DFT results

When the point defect $\mathrm{Cd_{Ga}}$ (site 6 of 8) in ordered GaP$_{0.75}$As$_{0.25}$ (R3m) (1 of 24 replaced) is calculated with mBEEF, the calculated largest E$_g$ near the Fermi energy is 1.486 eV and the calculated gap between the highest occupied and lowest unoccupied levels is 0.000 eV. When GaP0.75As0.25 (alloy, F-43m) is measured, the band gap is 2.12 eV (300 K, indirect, single-crystal epitaxial film, optical measurement).
We ran r2SCAN meta-GGA on the point defect $\mathrm{Ag_{Mg}}$ in Cs$_2$SrMgBi$_2$ (P$\bar{4}$m2) (1 of 4 replaced) and found that its unit-cell edge length a is 5.397 Å, its unit-cell edge length c is 9.125 Å, its mean dopant–neighbour distance over the 4 closest atoms is 3.303 Å and its volumetric strain based on volume per atom is -0.381 %.
When the (100) facet of HfCoGe (Pnma) (film 12.8 angstroms in thickness) is calculated with r2SCAN meta-GGA, the DOS near E$_F$ (about ±0.2 eV) is 0.637 states/eV per atom.
When ordered PtSe$_{1.5}$S$_{0.5}$ (P$\bar{3}$m1) is calculated with HSE06+D3(BJ) (remark: doubtful), the calculated band gap is 0.3 eV.
When Mn3FeCo10 (Pm) is calculated with r2SCAN meta-GGA (remark: doubtful), the E$_{form}$ is 0.0 eV per atom.
When the (11$\bar{2}$0) facet of In$_5$NAs$_3$Sb (R3m) (film 8.4 angstroms in thickness) is calculated with r2SCAN meta-GGA, the average nearest-neighbor distance ⟨d$_{NN}$⟩ is 2.499 Å, the slab thickness d between the centres of the outermost atoms is 7.867 Å and the minimum nearest-neighbour distance is 2.088 Å.
When A15 V$_3$Pd is calculated with HSE06 hybrid DFT, the DOS near E$_F$ (about ±0.4 eV) is 0.901 states/eV per atom.
We ran r²SCAN+D3(BJ) on a two-dimensional (2D) nanosheet of HfZrSSe$_3$ (Cm) (2-layer) and found that its energy of cleavage is 0.3 J m⁻².
When Ga$_4$TaNb$_3$O$_{16}$ (C2) is calculated with MACE-MPA-0 (machine-learned potential), the V/N is 11 Å³/atom.
When the (10$\bar{1}$0) facet of rhenium(VI) oxide (P6/mmm) (film 15.4 angstroms in thickness) is calculated with r2SCAN meta-GGA, the calculated band gap is 0.0 eV. When bulk ReO3 (phase not stated) is measured, the band gap is 0 eV (metallic, no gap).
When the (001) facet of monoclinic lead(II) selenate (film 3.5 angstroms in thickness) is calculated with HSE06 hybrid DFT, the calculated band gap is 5.3 eV. As measured, bulk PbSeO4 (P21/c) has a band gap of 4.3 eV (powder, diffuse reflectance).
When ordered MoP$_{0.75}$As$_{1.25}$ (Cm) is calculated with HSE06 hybrid DFT, the DOS near E$_F$ (about ±0.4 eV) is 0.181 states/eV per atom.